Simulation summary

Task: estimate the GFN1-xTB (tight binding) result for WSSe in P-3m1.
Answer: lowest optical phonon frequency at Γ (imaginary shown as negative) 22.88 cm⁻¹

Q: What does PET-OMat-S (machine-learned potential) give for Ag$_{3}$CuSn$_{4}$ in P-3m1 (remark: without LO-TO splitting)?
A: The top zone-centre optical mode is 177 cm⁻¹.

Task: estimate the DFT-PBE result for a 2D sheet of ZrS$_{2}$ (fixed SnS$_{2}$ cell).
Answer: E$_{vac}$ − E$_{VBM}$ 6.49 eV

Task: estimate the hybrid DFT (HSE06) result for a 2D sheet of VSe$_{2}$ (biaxial in-plane strain ε = +1%).
Answer: largest local magnetic moment (spin contribution) 1.335 Bohr magnetons

Task: estimate the DFT-PBE result for B2 MgLa in Pm-3m.
Answer: cell volume per atom 31.2 Å³/atom
In the lab, it shows a volume of 31.05 Å³/atom (diffraction).

Task: estimate the DFT (r2SCAN) result for Cu$_{2}$PbO$_{2}$ in C2/c (-0.75% (010) biaxial strain).
Answer: m$_{e}$* 0.41 m_0

Task: estimate the rev-vdW-DF2 result for ordered W$_{0.5}$Mo$_{0.5}$Te$_{2}$ in P-6m2.
Answer: m$_{e}$* 0.45 m_0

Q: What does DFT-PBEsol give for ordered Zr$_{0.75}$Hf$_{0.25}$O$_{2}$ in Pmm2 (remark: doubtful)?
A: The harmonic average of the effective mass of holes over crystal directions is 1.659 m_0.

Q: What does MACE-MPA-0 (machine-learned potential) give for Sr2ZrTiO6 in Fm-3m?
A: The cell volume per atom is 13.5 Å³/atom.

Task: estimate the PET-MAD-S 1.6 (machine-learned potential) result for In$_{3}$AlP$_{2}$N$_{2}$ in Amm2.
Answer: cell volume per atom 18.7 Å³/atom

Task: estimate the DFT (LDA) result for LaTiO$_{2}$S in P4/mmm (external pressure of 4 GPa).
Answer: average DOS within approximately ±0.2 eV of the Fermi level 0.350 states/eV per atom

Task: estimate the DFT-PBE result for SbFeNi$_{2}$O$_{6}$ in R3 (-1% (0001) biaxial strain) (remark: doubtful).
Answer: average DOS within approximately ±0.2 eV of the Fermi level 0.249 states/eV per atom and electron spin polarization in an energy window around E$_{F}$ -99.07 %